Task: estimate the r2SCAN result for PtPb4 (space group Ccce).
Answer: N(E) within ~0.2 eV of EF 0.392 states/eV per atom

Task: estimate the PET-OMat-S (machine-learned potential) result for SrBa3Si8 (space group R32) (+1.6% biaxial strain in the (11-20) plane, other dimensions held).
Answer: total energy per atom referenced to zero strain 4.679 meV per atom and mean in-plane normal stress in the tension-positive convention 1.805 GPa

Task: estimate the r2SCAN result for Al3PAsSb (space group Imm2).
Answer: mean atomic volume 24.1 A^3/atom

Q: What does r2SCAN+D3(BJ) give for InBiSe2Te (space group R3m)?
A: The conduction-band effective mass is 0.20 m_e.

Q: What does PBE give for GaInCuLiO4 (space group P3m1)?
A: The mean atomic volume is 12.7 A^3/atom.

Q: What does r2SCAN give for SrMgVO4 (space group I4mm) (remark: doubtful: it includes the strain energy of another functional's geometry)?
A: The enthalpy of formation is -2.70 eV/atom.

Q: What does PBE0 give for ZnCdSe2 (space group P-4m2)?
A: The calculated minimum direct energy gap is 2.555 eV.
As measured, ZnCdSe2 (alloy, F-43m) has a band gap of 2.1 eV (experimental value quoted from Adachi's 2009 compilation).

Task: estimate the PET-MAD-S 1.6 (machine-learned potential) result for Cs2PNO6 (space group Pm) (-2% biaxial strain in the (100) plane) (remark: doubtful: it relaxed to a cell whose proportions differ from the given one's by over 8%).
Answer: mean atomic volume 21.2 A^3/atom

Task: estimate the LDA result for RhCo (space group P-6m2) (+1% biaxial strain in the (0001) plane).
Answer: N(E) within ~0.2 eV of EF 1.142 states/eV per atom, average band velocity magnitude at EF 3.473 10⁵ m/s, spin polarisation near the Fermi level -9.15 % and maximum atom-resolved spin moment 1.863 Bohr magnetons

Q: What does optB88-vdW give for ZnMg2O3 (space group P-3m1) (+1% biaxial strain in the (11-20) plane)?
A: The mh* (harmonic average over directions) is 1.129 m_e, the total energy per atom referenced to zero strain is 2.258 meV per atom and the mean in-plane normal stress in the tension-positive convention is 3.658 GPa.

Q: What does PBE0@PBE give for In2YN3 (space group C2/c)?
A: The calculated minimum direct energy gap is 2.582 eV.

Q: What does revPBE+D3(BJ) give for AuSb2 (space group Fm-3m) (on the lattice of AuGa2)?
A: The N(E) within ~0.2 eV of EF is 0.444 states/eV per atom.

Task: estimate the MACE-MPA-0 (machine-learned potential) result for Hf2LaNaS6 (space group Amm2).
Answer: mean atomic volume 24.5 A^3/atom

Task: estimate the PBE result for FePd (space group R-3m).
Answer: mean atomic volume 13.9 A^3/atom

Task: estimate the MACE-MPA-0 (machine-learned potential) result for Pt4Co2Ge3 (space group Amm2) (+0.5% biaxial strain in the (001) plane).
Answer: mean atomic volume 14.5 A^3/atom

Task: estimate the PBEsol result for WSiC2 (space group P3m1) (-2.4% biaxial strain in the (0001) plane).
Answer: mean atomic volume 11.1 A^3/atom

Q: What does vdW-DF give for BN (space group P-6m2) (+1.5% biaxial strain in the (0001) plane) (remark: doubtful)?
A: The conduction-band effective mass is 0.80 m_e.

Task: estimate the PBEsol result for cubic Ag2O (-1% biaxial strain in the (001) plane) (remark: without LO-TO splitting).
Answer: highest-frequency Γ mode without LO–TO splitting 573 cm-1
When unstrained Ag2O (Pn-3m) is measured, the highest zone-centre phonon is 540 cm⁻¹ (powder, 300 K, far-infrared absorption).

Q: What does HSE06@PBE give for an ultrathin sheet of SnSSe?
A: The calculated band gap is 1.55 eV.

Task: estimate the GLLB-SC result for SnGeBi4S8 (space group C2/m) (remark: doubtful).
Answer: mh* (harmonic average over directions) 0.551 m_e

Task: estimate the PBE result for Sb2S2Te (space group I4/mmm).
Answer: calculated band gap 0.00 eV

Q: What does PW91 give for Sn2Ge5Si (space group R3m)?
A: The enthalpy of formation is 0.07 eV/atom.

Q: What does rev-vdW-DF2 give for SnPbI4 (space group R-3m) (+1.5% biaxial strain in the (0001) plane)?
A: The conduction-band effective mass is 0.34 m_e.

Task: estimate the PBEsol result for ZrNb2CN2 (space group P3m1).
Answer: mean atomic volume 11.1 A^3/atom